Simulation summary

Q: What does DFT (PBEsol) give for ZnSbP (No. 160) (remark: without LO-TO splitting)?
A: The highest zone-center phonon frequency is 218 cm⁻¹.

Task: estimate the SevenNet-l3i5 (machine-learned potential) result for BiCaCs (No. 129) (under 3 GPa pressure).
Answer: elastic constant C44 3.84 GPa, Poisson's ratio (Hill average) 0.407, longitudinal speed of sound in a polycrystal 2.519 km/s, transverse speed of sound in a polycrystal 0.996 km/s and elastic Debye temperature 98.55 K

Task: estimate the DFT (r2SCAN) result for NiAu₅As (No. 123).
Answer: density 14.96 g/cm³, mean distance to the nearest neighbour 2.756 Å, lattice constant a 4.052 Å, lattice constant c 7.560 Å and mean distance from the Au site to its first shell of neighbours 2.818 Å

Task: estimate the DFT (PBEsol) result for Ni₅Co₄Cu₃ (No. 25) (under 10 GPa pressure).
Answer: density of states within about 0.4 eV of the Fermi level 1.276 states/eV per atom, spin polarisation near the Fermi level -61.01 % and largest spin moment on one atom 1.642 μB

As measured, unstrained Sb2Te3 (R-3m) has a volume of 31.97 Å³/atom (302 K, diffraction).
Task: estimate the DFT (r2SCAN) result for Sb₂Te₃ (No. 167) ([11̄00] axis strained uniaxially by +2%).
Answer: volume 37 Å³ per atom

When CO2 (Pa-3) is measured, the volume is 14.82 Å³/atom (150 K, diffraction).
Task: estimate the PET-OMat-S+D3(BJ) (machine-learned potential) result for CO₂ (No. 62).
Answer: volume 15 Å³ per atom

Q: What does DFT (PBEsol) give for Ag₅Na₇Sb₄O₁₆ (No. 3)?
A: The formation energy is -1.3 eV per atom.

Task: estimate the PET-MAD-S 1.6 (machine-learned potential) result for Zn₂Ca₂S₃Se (No. 156).
Answer: formation energy -1.5 eV per atom

Q: What does MACE-MPA-0 (machine-learned potential) give for VZnPO₆ (No. 8) (remark: without LO-TO splitting)?
A: The highest zone-center phonon frequency is 1119 cm⁻¹.

Task: estimate the r2SCAN+D4 result for AgH₂OCl (No. 51).
Answer: calculated band gap 2.0 eV

Q: What does GAM give for Co₇Ru (No. 47)?
A: The net magnetic moment is 1.7 μB per atom.

Q: What does rev-vdW-DF2 give for SnHfS₄ (No. 12)?
A: The formation energy is -1.1 eV per atom.

Q: What does HSE06@PBE give for LuCsCl₂Br₂ (No. 160)?
A: The calculated smallest direct gap is 5.901 eV.

Task: estimate the hybrid DFT (HSE06) result for Al₂Rh₂Si (No. 164).
Answer: bulk modulus 185 GPa

Task: estimate the DFT (r2SCAN) result for Zr8V (I4/mmm) (-3% biaxial strain in the (001) plane) (remark: doubtful).
Answer: energy relative to the unstrained cell 7.097 meV/atom

Task: estimate the DFT (PBEsol) result for In₂CaTe₄ (No. 97) (-3% isotropic strain within the (001) plane).
Answer: calculated band gap 0.5 eV